Calculated properties

[DFT-PBEsol] Zr₂Ru₃Sn (P3̄m1, No. 164): heat of formation = -0.62 eV atom⁻¹
[M05] ceria (CeO2) (Fm-3m): calculated band-gap energy = 4.44 eV [lab value: band gap = 3.2 eV (bulk)]
[rev-vdW-DF2] Ti₃Cu₄ (I4/mmm, No. 139), +1% uniaxial strain along [001]: N(E) within ~0.2 eV of EF = 0.536 states/eV per atom, spin polarization P close to the Fermi level = -0.17 %, maximum site-projected spin moment = 0.312 Bohr magnetons [lab value: unstrained Ti3Cu4 (I4/mmm): ordered moment = 0.17 μB (single crystal, for Ti, 5 K, single-crystal neutron diffraction)]
[DFT-r2SCAN] V₄Cu₂CN (P3̄m1, No. 164): volume = 11.2 A^3/atom
[DFT-PBEsol] Pt5Ni (P4/mmm): heat of formation = -0.03 eV atom⁻¹
[r2SCAN+D3(BJ)] In₂Ga₂S₃Se (Cm, No. 8), +3% biaxial strain in the (100) plane: strain-induced change in total energy = 14.20 meV/atom, half-trace of the in-plane stress tensor (compression negative) = 2.924 GPa
[PET-OMat-S (machine-learned potential)] Ca₂N₂F (C2/c, No. 15), -2% biaxial strain in the (001) plane: minimum optical phonon frequency ω_min at the Γ point (imaginary modes negative) = 124.1 cm^-1
[PET-MAD-S 1.6+D3(BJ) (machine-learned potential)] GaAl5Sb6 (C222): volume = 29.0 A^3/atom
[rVV10] Ta₃S₂ (I4/mmm, No. 139): c33 = 61.47 GPa, c44 = 24.52 GPa, isotropic Poisson ratio (VRH) = 0.224
[MACE-MPA-0+D3(BJ) (machine-learned potential)] CsSnGaCl₆ (P312, No. 149) (remark: without LO-TO splitting): highest phonon wavenumber at q = 0 (without LO–TO splitting) = 276 cm^-1
[EAM (force field)] NiAgCu₃ (Imm2, No. 44), -3% biaxial strain in the (001) plane: strain-induced change in total energy = 8.271 meV/atom, half-trace of the in-plane stress tensor (compression negative) = -3.141 GPa
[SOGGA] PbMg₄S₃Se₂ (C2/m, No. 12): heat of formation = -1.14 eV atom⁻¹
[HSE12s] Ge₃Si₅ (R3m, No. 160), -0.8% uniaxial strain along [0001]: calculated band-gap energy = 0.97 eV
[PET-OMat-S+D3(BJ) (machine-learned potential)] PtSeSO₈ (Cm, No. 8), +0.8% biaxial strain in the (010) plane (remark: without LO-TO splitting): highest phonon wavenumber at q = 0 (without LO–TO splitting) = 1267 cm^-1
[Stillinger-Weber (force field)] Cd₃STe₂ (Imm2, No. 44), -3% biaxial strain in the (001) plane, other dimensions held (remark: without LO-TO splitting): highest phonon wavenumber at q = 0 (without LO–TO splitting) = 366 cm^-1
[LDA (VWN)] ilmenite-type MgGeO₃ (R3̄, No. 148), -3% uniaxial strain along [0001], other dimensions held: calculated band-gap energy = 4.17 eV [lab value: unstrained MgGeO3 (Pbca): optical gap = 5.68 eV (polycrystal, 295 K, diffuse reflectance)]